With vdW-DF-cx, we obtain for AgAuBr2Cl2 in C2/c a net magnetic moment μ of 0.00 μ_B/atom. As measured, TaSbO4 (Pna21) has a band gap of 3.7 eV (powder, diffuse reflectance). Calculations on monoclinic TaSbO4 in C2/c with HSE06 hybrid DFT yield a calculated minimum direct band gap of 3.77 eV. Calculations on K3LiCa4(BO3)4 in R3 with r2SCAN meta-GGA yield a net magnetic moment μ of 0.00 μ_B/atom. With r2SCAN meta-GGA, we obtain for hexagonal Re2C in P63/mmc a ΔHf of -0.09 eV/atom. Calculations on ScSbCl6 in R3 with HSE06 hybrid DFT yield a calculated minimum direct band gap of 4.38 eV. Calculations on Nd4N3H in Pm-3m with a learned potential, at 300 K with vibrations, on a structure that the potential relaxed and DFT didn't yield a vibrationally corrected equilibrium volume at 300 K (machine learning interatomic potential) of 16.52 Å3/atom. Calculations on cubic Ru3NbC in Pm-3m with r2SCAN meta-GGA yield a ΔHf of -0.05 eV/atom. With r2SCAN meta-GGA, we obtain for Ta2BS2 in P-3m1 a theoretical density of 8.47 g/cm³, an E_coh of 6.66 eV/atom and a DOS at the Fermi level of 0.26 per eV per atom.